DFT results

## Mn3FeNi4 (P4/mmm)
PBEsol results
volume per atom: 11.6 Å^3/atom

## InGaO2 (P4mm)
vdW-DF-C09 results
remark: doubtful: it relaxed to a cell whose proportions differ from the given one's by over 8%
volume per atom: 15.2 Å^3/atom

## AgAl (P-6m2)
PBEsol results
volume per atom: 16.3 Å^3/atom
experiment: AgAl (R-3m): volume = 17.18 Å³/atom (diffraction)

## NaCl-type lithium iodide
PBE+D3(BJ) results
volume per atom: 25.2 Å^3/atom
experiment: volume = 27.00 Å³/atom (diffraction)